| compound | space group | system | method | remark | result | experimental value |
|---|---|---|---|---|---|---|
| cubic La2CrMnS6 | Fm-3m | - | MACE-MPA-0 (machine-learned potential) | - | enthalpy of formation -1.20 eV/atom | - |
| PtSe2 | - | ultrathin sheet | PBE | - | mean nearest-neighbour (NN) spacing 2.529 Å; thickness between the outermost atoms 2.620 Å; lattice constant a 3.747 Å; average nearest-neighbor distance at the 6-coordinate Pt site 2.529 Å | - |
| tetragonal YGaN2 | P-4m2 | using the InGaN2 cell parameters | PBEsol | without LO-TO splitting | maximum zone-center phonon frequency (no LO-TO splitting) 667 1/cm | - |
| trigonal Se | P3221 | +1.6% equibiaxial strain in (10-10) | PBEsol+D3(BJ) | - | min. optical phonon freq. at Γ (imag. as negative) 123.8 1/cm | - |
| γ-CuI | F-43m | - | PBE | - | elastic stiffness coefficient c44 20.69 GPa; Poisson's ratio ν_H in the Hill approximation 0.334; aggregate shear-wave velocity V_S 1.611 km/s; Debye temperature (elastic) 176.2 K | C44 18.2 GPa (sphalerite), Debye temperature 181 K (zincblende) |
| CdAg | Pm-3m | on the lattice of MgAg | PBEsol | - | DOS within ~0.2 eV of E_F 0.245 states/eV per atom; average electron speed at the Fermi level 14.67 10⁵ m/s; VRH shear modulus G 23.23 GPa; modulus of elasticity (Hill average) 65.14 GPa; elastic stiffness coefficient c11 114.6 GPa; elastic stiffness coefficient c12 108.5 GPa | - |
| hexagonal Fe2AsBr | P-6m2 | external pressure of 10 GPa | PBE | - | magnetization M 0.96 Bohr magnetons per atom | - |
| trigonal Pb6S5Te | P3m1 | - | PBEsol | - | enthalpy of formation -0.38 eV/atom | - |
| rhombohedral ordered Mg0.4Cd0.6Te | R3m | -2% axial strain in the [0001] direction | PET-MAD-S 1.6 (machine-learned potential) | - | atomic volume 34.3 Å³ per atom | - |
| rhombohedral InBPAs | R3m | - | PBE+D3(BJ) | doubtful: the gap is so narrow that the bands may be inverted | reciprocal of the direction-averaged inverse hole effective mass 0.103 m_0 | - |
| monoclinic CdPbO2 | P21/m | - | SevenNet-l3i5 (machine-learned potential) | doubtful: it includes the strain energy of another functional's geometry | enthalpy of formation -0.92 eV/atom | - |
| Ta4ZrCN4 | R3m | at 7.5 GPa | LDA | - | DOS within ~0.2 eV of E_F 0.394 states/eV per atom | - |
| β-Sn3N4 | P63/m | - | MACE-MPA-0 (machine-learned potential) | - | VRH shear modulus G 36.57 GPa; modulus of elasticity (Hill average) 100.2 GPa; elastic stiffness coefficient c11 178.0 GPa; elastic stiffness coefficient c12 103.3 GPa; elastic stiffness coefficient c13 93.03 GPa; elastic stiffness coefficient c33 223.5 GPa | Sn3N4 (γ, spinel, Fd-3m): shear modulus 64 GPa (nanoindentation) |
| monoclinic LiCo2O4 | P2/m | - | SevenNet-0 (machine-learned potential) | - | atomic volume 9.6 Å³ per atom | - |
| V3Mn3Si2 | Pm | - | MACE-MPA-0 (machine-learned potential) | - | VRH shear modulus G 90.34 GPa; modulus of elasticity (Hill average) 234.5 GPa | - |
| tetragonal Sc2O2Se | I4/mmm | - | RPBE | - | average electron effective mass 3.04 m_0 | - |
| NaBiS2 | P4/mmm | at 4 GPa | LDA | - | atomic volume 20.8 Å³ per atom | - |
| hexagonal TiSiC2 | P63mc | - | MACE-MPA-0 (machine-learned potential) | - | atomic volume 11.9 Å³ per atom | - |
| rhombohedral MnS | R-3m | +2.4% equibiaxial strain in (0001) | PBEsol | - | atomic volume 16.4 Å³ per atom | unstrained MnS (F-43m): volume 21.95 Å³/atom (diffraction) |
| rhombohedral Nb2CSi | R-3m | - | PET-MAD-S 1.6 (machine-learned potential) | - | atomic volume 14.1 Å³ per atom | - |
| tetragonal MoSi2 | - | external pressure of 6 GPa | PBE | - | DOS within ~0.2 eV of E_F 0.084 states/eV per atom | - |
| orthorhombic Ti4CN3 | Cmmm | +1% equibiaxial strain in (100) | AM05 | - | DOS within ~0.2 eV of E_F 0.361 states/eV per atom; strain energy per atom 3.828 meV/atom; average in-plane normal stress (+ tensile, − compressive) 6.035 GPa | - |
| SnCdO2 | Pm | on the lattice of SnZnO2 | PBE | - | mean nearest-neighbour (NN) spacing 2.113 Å; average nearest-neighbor distance at the 4-coordinate Cd site 2.277 Å | - |
| MnZn | Pm-3m | - | PBEsol | doubtful | bulk modulus 135 GPa | - |